{"formula": "TbB₄", "sg": "P4/mbm, tetragonal", "xc": "revTPSS", "a-axis length [Å]": 7.078, "lattice parameter c [Å]": 4.001, "experiment": "a = 7.118, c = 4.029 Å (tetragonal)"}
{"formula": "defect chalcopyrite CdIn₂Te₄", "sg": "I-4, tetragonal", "xc": "r2SCANh", "volume per atom [Å³ per atom]": 36.2, "experiment": "volume = 34.10 Å³/atom (diffraction)"}
{"formula": "chalcopyrite AgGaS₂", "xc": "r2SCAN+D4", "remark": "the highest polar mode's", "zone-centre transverse optical phonon frequency [1/cm]": 367}
{"formula": "MnSn2", "sg": "I4/mcm", "xc": "revPBE", "a-axis length [Å]": 6.747, "lattice parameter c [Å]": 5.475, "experiment": "a = 6.644, c = 5.421 Å (157 K, diffraction)"}
{"formula": "Heusler Mn₂VAl", "xc": "revPBE+D3", "volume per atom [Å³ per atom]": 11.7}
{"formula": "tetragonal TlInSe₂", "sg": "I4/mcm, tetragonal", "xc": "rev-vdW-DF2", "ΔHf [eV per atom]": -0.52}
{"formula": "chalcopyrite CuInSe₂", "sg": "I-42d, tetragonal", "xc": "PBE0", "a-axis length [Å]": 5.822, "lattice parameter c [Å]": 11.715, "experiment": "a = 5.79, c = 11.62 Å (chalcopyrite)"}
{"formula": "rutile SnO₂", "xc": "LAK", "isotropic shear modulus [GPa]": 99.3, "polycrystalline Young's modulus E [GPa]": 256, "Poisson coefficient ν in the isotropic approximation": 0.288, "elastic modulus C11 [GPa]": 262, "elastic modulus C12 [GPa]": 164, "elastic modulus C13 [GPa]": 141, "experiment": "shear modulus = 101 GPa (single crystal, Voigt-Reuss-Hill average of ultrasonic elastic constants), Young's modulus = 263 GPa (298 K), Poisson's ratio = 0.291 (polycrystal, 293 K), C11 = 261.7 GPa (cassiterite (rutile structure), 298 K), C12 = 177.2 GPa (single crystal), C13 = 155.5 GPa (cassiterite (rutile structure), 298 K)"}